At the HSE06 hybrid DFT level, Li2Sb2Th (P-3m1, No. 164) shows a calculated bandgap energy of 0.8 eV.
At the HSE06 hybrid DFT level, BaS5Sn2 (Pccn, No. 56) shows a calculated bandgap energy of 2.5 eV. As measured, BaS5Sn2 (orthorhombic) has a band gap of 2.35 eV (single crystal, approximate value).
At the r2SCAN meta-GGA level, Cs4O4Th (P4_2/nmc, No. 137) shows a calculated bandgap energy of 3.0 eV.
At the r2SCAN meta-GGA level, monoclinic CaO6Sr2W shows a calculated bandgap energy of 3.6 eV. Measurements on it find a band gap of 3.51 eV (double perovskite, powder, optical gap quoted from earlier work).
According to HSE06 hybrid DFT, TlAg5CdSe4 (Cm) has a calculated bandgap energy of 0.9 eV.
At the HSE06 hybrid DFT level, AsIn3Se3 (R3m, No. 160) shows a calculated bandgap energy of 1.3 eV.
At the vdW-DF-cx level, AsSeBr (P21/m) shows a calculated bandgap energy of 1.0 eV.
According to HSE06 hybrid DFT, LaNaO2 (R-3m, No. 166) has a calculated bandgap energy of 5.5 eV.
According to DD-r2SCANH with spin-orbit coupling, Li2AgSb (F-43m) has a calculated bandgap energy of 0.8 eV.
At the HSE06 hybrid DFT level, alpha-LiGaO2 (R-3m) shows a calculated bandgap energy of 6.0 eV. When LiGaO2 (Pna21) is measured, the band gap is 5.6 eV (powder, optical band gap).
At the HSE06 hybrid DFT level, HLiO4W (P-1, No. 2) shows a calculated bandgap energy of 4.5 eV.
According to DFT (PBE), Fe3GaRh2 (P-3m1, No. 164) has a calculated bandgap energy of 0.0 eV.
At the r2SCAN+rVV10 level, C2OsTh (Amm2, No. 38) shows a calculated bandgap energy of 0.0 eV.
At the r2SCAN meta-GGA level, Na2TiN2 (C2/c) shows a calculated bandgap energy of 2.1 eV.
According to r2SCAN+rVV10, NaNbO2F2 (Pc) (no spin) has a calculated bandgap energy of 3.6 eV.
At the G0W0 with spin-orbit coupling level, FISn (P3m1, No. 156) shows a calculated bandgap energy of 2.8 eV.
According to r2SCAN meta-GGA, Ca3GaN3 (Imm2, No. 44) has a calculated bandgap energy of 1.3 eV.
At the HSE06 hybrid DFT level, CsH (Pm-3m, No. 221) shows a calculated bandgap energy of 3.6 eV. Experiment gives CsH (Fm-3m) a band gap of 4.4 eV (at zero pressure).
At the DFT-LDA level, InOSc3 (Pm-3m, No. 221) shows a calculated bandgap energy of 0.0 eV.
According to r2SCAN meta-GGA, Ag2Ba3 (Cmmm, No. 65) has a calculated bandgap energy of 0.0 eV.
According to HSE06 hybrid DFT, InRbS6Si2 (P3_2, No. 145) has a calculated bandgap energy of 4.0 eV.
According to r2SCAN meta-GGA, B2ScTc (I4_1md, No. 109) has a calculated bandgap energy of 0.1 eV.
At the HSE06 hybrid DFT level, α-AlH4Na shows a calculated bandgap energy of 5.8 eV.
According to DD-r2SCANH with spin-orbit coupling, Sn(NH3)2Br2 (Imm2) has a calculated bandgap energy of 3.7 eV.
According to HSE06 hybrid DFT, Ag3KS2 (P-3m1, No. 164) has a calculated bandgap energy of 2.8 eV.
According to r2SCAN meta-GGA, CaCd2Pd (Pnma, No. 62) has a calculated bandgap energy of 0.0 eV.
According to HSE06 hybrid DFT, Br2ILa (P2_1/m, No. 11) has a calculated bandgap energy of 3.9 eV.
At the HSE06 hybrid DFT level, BBeLaO4 (P3, No. 143) shows a calculated bandgap energy of 5.0 eV.
At the HSE06 hybrid DFT level, F4Li5O2V (P-3m1, No. 164) shows a calculated bandgap energy of 2.5 eV.
According to HSE06 hybrid DFT, KAlO2 (I-42d) has a calculated bandgap energy of 5.8 eV.
According to DD-r2SCANH with spin-orbit coupling, monoclinic NaS2Sb (C2/c, No. 15) has a calculated bandgap energy of 1.6 eV. When it is measured, the optical gap is 1.73 eV (at room temperature, by diffuse reflectance, on a powder).
According to GW (G₀W₀@r2SCAN), HgCdSiTe4 (P-421m) (start: r²SCAN) has a calculated bandgap energy of 2.0 eV.